First-principles data

Within r2SCAN, Ta3Cr (Pm-3n) (constrained to the Mo3Cr lattice) is found to have a calculated band-gap energy of 0.0 eV.
Within HSE06, Mg2Hg2Se3Te (R3m) is found to have a calculated band-gap energy of 0.8 eV.
B2ClBr5 (Pm) (8 GPa) was studied in M06, where its calculated band-gap energy equals 4.9 eV.
BaAg2SiTeS2Se (Cm) was studied in HSE06, where its calculated band-gap energy equals 1.7 eV.
Within DD-r2SCANH, Pb2Hg4Se3S3 (P1) (+3% biaxial strain parallel to (001), zero out-of-plane strain) is found to have a calculated band-gap energy of 2.0 eV.
Within AM05, TiNbCu3Al3 (P4mm) is found to have a calculated band-gap energy of 0.0 eV.
PtAl3 (P-3m1) (constrained to the CuAl3 lattice) was studied in r2SCAN, where its calculated band-gap energy equals 0.0 eV.
Within HSE06, HfMoSi (Ima2) is found to have a calculated band-gap energy of 0.0 eV.
Nb2Ru3Co (R-3m) was studied in HSE03, where its calculated band-gap energy equals 0.0 eV.
Within HSE06, Al2O3 (R-3) is found to have a calculated band-gap energy of 7.9 eV. Measurements on Al2O3 (α (sapphire), R-3c) find a band gap of 8.8 eV.
TiZrSnC (P63mc) was studied in rVV10, where its calculated band-gap energy equals 0.0 eV.
Within HSE06, YAgGa (P63/mmc) is found to have a calculated band-gap energy of 0.0 eV.
Within OFR2, MoSSe (Cm) is found to have a calculated band-gap energy of 0.9 eV. Experimentally, MoSSe (P3m1) has a band gap of 1.96 eV (film, 1 layer, 13 K, scanning tunnelling spectroscopy).
D019 Fe3Ga (P63/mmc) was studied in HSE06, where its calculated band-gap energy equals 0.0 eV.
Within GAM, Pd3PtGe4 (Pm) is found to have a calculated band-gap energy of 0.0 eV.
NaMg2AlS4 (I-42m) ((100) biaxial strain, ε = +1.2%) was studied in r2SCAN+D3(BJ), where its calculated band-gap energy equals 4.0 eV.